Simulation summary

Calculations on CdCl2-type CoCl2 with rev-vdW-DF2 yield a V/N of 19.9 Å3/atom. In the lab, it shows a volume of 21.09 Å³/atom (diffraction). Calculations on Zr3NbW2N6 (space group Cm) with optB88-vdW yield a V/N of 11.6 Å3/atom. With SevenNet-0 (machine-learned potential), we obtain for CoNiSi4 (space group R-3m) a V/N of 13.1 Å3/atom. With PBE, we obtain for CuCoMnNi (space group P4mm) a V/N of 11.4 Å3/atom. With PBEsol, we obtain for LaIrP (space group I4_1md) a V/N of 20.1 Å3/atom. With PBEsol, we obtain for K2GeF6 (space group P-3m1) a V/N of 14.2 Å3/atom. Experiment gives it a volume of 14.13 Å³/atom (diffraction). Calculations on TaSnS2 (space group P6_3/mmc) with MACE-MPA-0 (machine-learned potential) yield a V/N of 21.6 Å3/atom. In the lab, it shows a volume of 20.49 Å³/atom (diffraction). Calculations on Li2AgIn (space group F-43m) with SevenNet-l3i5 (machine-learned potential) yield a V/N of 18.1 Å3/atom. Experimentally, Li2AgIn (F-43m) has a volume of 17.74 Å³/atom (diffraction). With LDA, we obtain for ScSbSe2Te (space group R3m) a V/N of 26.1 Å3/atom. With LDA, we obtain for TeSe2 (space group P1) a V/N of 25.1 Å3/atom. Calculations on Al4Sb3Bi (space group Pmm2) with r2SCAN yield a V/N of 30.2 Å3/atom. Calculations on InGa2Al2As5 (space group I-4m2) with PET-OMAD-S (machine-learned potential) yield a V/N of 23.8 Å3/atom.